Computed values

Calculations on fluorite CdF2 (Fm-3m) with PBE yield a cell volume per atom of 13.8 Å^3/atom. In experiments on it, the volume is 13.03 Å³/atom (diffraction).
With r2SCAN, we obtain for hexagonal W2CSi (P-6m2, No. 187) an elastic constant C13 of 204.8 GPa, an elastic constant C33 of 608.9 GPa, an elastic constant C44 of 236.7 GPa, a VRH Poisson's ratio of 0.248, a speed of sound (longitudinal, polycrystalline) of 6.321 km/s and a transverse elastic wave velocity in the polycrystal of 3.659 km/s.